Calculated properties

We ran MACE-MPA-0 (machine-learned potential) on NiO$_{2}$Pd (space group R$\bar{3}$m) (-0.5% (0001) biaxial strain) and found that its lowest optical phonon at the zone centre (negative if imaginary) is 109.5 cm⁻¹.

We ran MACE-MPA-0 (machine-learned potential) on AuTa (space group Pmmn) (remark: doubtful: it relaxed to a cell whose proportions differ from the given one's by over 8%) and found that its lowest optical phonon at the zone centre (negative if imaginary) is 67.53 cm⁻¹.

We ran PET-MAD-S 1.6 (machine-learned potential) on N$_{2}$NbZr (space group P4/mmm) and found that its highest zone-centre vibration of the computed cell is 476.0 cm⁻¹.

We ran hybrid DFT (HSE06) on RbCa2Cl5 (space group Immm) (+1.2% shear strain between [010] and [100]) (remark: without LO-TO splitting) and found that its highest zone-center phonon is 245 cm-1.

We ran hybrid DFT (HSE06) on AlMoNiTa (space group F$\bar{4}$3m) and found that its volume is 14.6 Å³/atom.

When BePbSb$_{2}$ (space group I$\bar{4}$2d) is calculated with vdW-DF3-opt1, the formation energy is 0.12 eV/atom.

When AlIn$_{3}$N$_{2}$PSb (space group Cm) is calculated with hybrid DFT (HSE06) (remark: doubtful: it includes the strain energy of another functional's geometry), the energy of mixing from In3AlN2P2 and In3AlN2Sb2 in the Cm structure is 25.60 meV/atom.

Experiment gives MgTe (F-43m) a band gap of 3.6 eV. When MgTe (space group Cmc2$_{1}$) is calculated with AM05, the calculated band gap is 2.44 eV.

When AgInO$_{8}$Se$_{2}$ (space group C2/m) is calculated with DFT (PBEsol) (remark: without LO-TO splitting), the highest zone-center phonon is 907 cm-1.

We ran DFT (r2SCAN) on ordered Sn$_{0.2}$Si$_{0.4}$Ge$_{0.4}$ (space group Cm) and found that its calculated band gap is 0.46 eV.

When Al$_{2}$STe$_{2}$ (space group Imm2) is calculated with DFT (r2SCAN), the bulk modulus is 26 GPa.

Experiment gives unstrained Cl2Sr (Fm-3m) a volume of 28.30 Å³/atom (diffraction). We ran MACE-MPA-0+D3(BJ) (machine-learned potential) on fluorite-type Cl$_{2}$Sr (space group Fm$\bar{3}$m) (-2.4% axial strain in the [110] direction) and found that its volume is 27.9 Å³/atom.

When LiPbRhZr (space group F$\bar{4}$3m) is calculated with DFT (r2SCAN), the electron effective mass is 2.31 m_e.

We ran vdW-DF-cx on GeSiVW (space group Pmm2) (in the WTiSiGe lattice) and found that its density of states within about 0.2 eV of the Fermi level is 0.770 states/eV per atom.

We ran DFT (r2SCAN) on ordered Sr$_{0.75}$Ca$_{0.25}$F$_{2}$ (space group Pm$\bar{3}$m) and found that its density is 4.068 g/cm³, its mean distance to the nearest neighbour is 2.429 Å, its lattice constant a is 5.705 Å, its mean distance from Ca to its 8 nearest neighbours is 2.408 Å and its mean distance from Sr to its 8 nearest neighbours is 2.492 Å.

When Br$_{6}$CdRb$_{2}$Sn (space group R3) is calculated with DFT (PBEsol), the electron effective mass is 0.32 m_e.